Calculated properties

[r²SCANh] orthorhombic LiCaP7 (Pna2_1, orthorhombic): magnetic moment = 0.00 Bohr magnetons per atom
[r²SCAN+U] Co2(AsO4)Cl (P21/m): calculated Eg = 3.40 eV
[PBE] monoclinic tungsten disulfide (Pm, monoclinic): enthalpy of formation = -0.70 eV per atom; vs observed: WS2 (P63/mmc): formation enthalpy -259.4 kJ/mol, or -0.8962 eV/atom (thermochemical tables)
[PBE+U] CoCrVO5 (C2/c): enthalpy of formation = -2.09 eV per atom
[r²SCAN+rVV10] rhombohedral TlAl5Cr2O12 (R-3, rhombohedral): magnetic moment = 0.00 Bohr magnetons per atom
[PBE] monoclinic LiBeN (P2_1/c, monoclinic): volumetric mass density = 1.94 g/cm^3, energy relative to competing phases = -114 meV per atom, cohesive energy of the solid = 4.41 eV per atom
[HSE06] triclinic BaReO3N (P-1, triclinic): magnetic moment = 0.00 Bohr magnetons per atom
[r²SCAN+rVV10] LaRu2As2 (I4/mmm): bulk elastic modulus = 112 GPa
[r²SCAN+U] monoclinic Co2(PO4)F (C2/m, monoclinic): current spin polarization along the optimal direction = 0.0 %, maximal altermagnetic spin-splitting energy = 0.00 eV, average altermagnetic spin splitting = 0.000 eV, altermagnetic (AM) stabilisation energy ΔE = min(E_non-AM) − min(EAM) = -4.1 meV per magnetic atom
[r²SCAN+U+rVV10] trigonal TlMoCl6 (P-31m, trigonal): enthalpy of formation = -1.02 eV per atom
[PBE] rhombohedral Cs4CrS4 (R3c, rhombohedral): enthalpy of formation = -1.04 eV per atom
[PBE] TmNi3BeB (P6/mmm): volumetric mass density = 8.65 g/cm^3, energy relative to competing phases = -8 meV per atom, density of states at the Fermi level = 0.34 per eV per atom
[PBE] rhombohedral V7B6S6 (R-3, rhombohedral): magnetic moment = 0.10 Bohr magnetons per atom
[r2SCAN] ScMn4P2 (P42/mnm): volumetric mass density = 5.73 g/cm^3, energy relative to competing phases = 40 meV per atom, cohesive energy of the solid = 4.09 eV per atom, density of states at the Fermi level = 0.52 per eV per atom
[r2SCAN] tetragonal FeV2O4 (I4_1/amd, tetragonal): atomic volume = 10.5 Å3/atom; vs observed: FeV2O4 (Fd-3m): volume 10.79 Å³/atom (diffraction)
[r2SCAN] tetragonal Na2Sr2MnTe4 (P4_2/mmc, tetragonal): atomic volume = 33.1 Å3/atom
[r²SCAN+U] orthorhombic SrMn2O3 (Immm, orthorhombic): volumetric mass density = 5.18 g/cm^3, energy relative to competing phases = -3 meV per atom
[PBE] Ti2V3N2H4 (I4/mmm): shear modulus = 108 GPa, Young's modulus of elasticity = 276 GPa
[r²SCAN+rVV10] tetragonal TlSn2Br5 (I4/mcm, tetragonal): magnetic moment = 0.00 Bohr magnetons per atom
[r2SCAN] tetragonal Co2NiPd (P4_2/mmc, tetragonal): calculated Eg = 0.00 eV
[PBE] tetragonal LaIrGe (P4/nmm, tetragonal): volumetric mass density = 10.03 g/cm^3, energy relative to competing phases = 38 meV per atom, cohesive energy of the solid = 5.89 eV per atom, density of states at the Fermi level = 0.51 per eV per atom
[r²SCAN+rVV10] hexagonal RbCoBr3 (P6_3/mmc, hexagonal): atomic volume = 28.1 Å3/atom
[r²SCAN+rVV10] HfTi2N3Cl3 (Aea2): atomic volume = 18.7 Å3/atom
[r2SCAN] YbBeSi (P63/mmc): bulk elastic modulus = 75 GPa